Computed values

compound	space group	case	theory	remark	result	measured
Sr2Pt3Zn4In intermetallic	C222	point defect Cd(Zn) (site 1 of 3), 1 of 12 replaced	LDA	doubtful: it includes the strain energy of another functional's geometry	energy of substitution 0.3 eV	-
Ag8Cu intermetallic	P-3m1	neutral point defect Cu(i), silver-rich, 36 atoms/cell	PET-OMat-S (machine-learned potential)	-	E_form 0.9 eV	-
LaIrSbO6	P312	-	PBEsol	-	enthalpy of formation -1.8 eV atom⁻¹	-
strontium titanium fluoride (SrTiF6)	Fm-3m	-	PBEsol	-	incompressibility 53 GPa	-
calcium scandium selenide (CaScSe2)	R-3m	-	PBEsol	-	enthalpy of formation -1.8 eV atom⁻¹	-
Ti5WRu4 intermetallic	P4/mmm	-	PBEsol	-	enthalpy of formation -0.6 eV atom⁻¹	-
LaCo2Pt3	Cmmm	-	r2SCAN+rVV10	-	density of states within about 0.4 eV of the Fermi energy 0.570 states/eV per atom; spin polarization near the Fermi level -48.41 %; maximum spin magnetic moment on a single atom 2.085 μB	-
mercury chromium selenide (HgCr2Se4)	I4_1/amd	point defect Ag(Hg), 1 of 4 replaced	r2SCAN+rVV10	-	density of states within about 0.4 eV of the Fermi energy 0.226 states/eV per atom; spin polarization near the Fermi level 52.52 %; net spin magnetization integrated over the cell 23.16 μB; maximum spin magnetic moment on a single atom 3.067 μB	-
PbSnSeTe	Pmm2	neutral point defect V(Sn) (next to 4 Se and 2 Te), 32 atoms per supercell, pure elements as reference	r2SCAN	-	E_form 0.9 eV	-
γ-Sr2GeSe4	-	-	r2SCAN	-	conduction-band effective mass 0.47 m₀	-
tantalum niobium platinum silicide (TaNbPt2Si2)	Pmn2_1	-	r2SCAN	-	cell volume per atom 15 Å³/atom	-
InGa3P2Sb2	R3m	neutral point defect Ga(P) (site 2 of 2), 32 atoms per supercell, pure elements as reference	PBEsol	-	E_form 1.4 eV	-
LaPd2Ga intermetallic	R-3m	(11-20) slab, 4.4 Å thin film	rev-vdW-DF2	-	work function 3.9 eV	-
sodium lanthanum hafnium oxide (NaLaHf2O6)	Imm2	neutral point defect F(i), 30 atoms per supercell, pure elements as reference	PBEsol	-	E_form -0.7 eV	-
strontium indium phosphide (Sr3In2P4)	Pnnm	(001) slab, 8.6 Å thin film	HSE06	-	calculated Eg (direct) 1.401 eV	-
4H-SnS2	P6_3mc	-	DD-r2SCANH	-	calculated max. energy gap near EF 2.443 eV; calculated energy gap between occupied and unoccupied states 2.443 eV	band gap = 2.22 eV (4-layer polytype, optical absorption)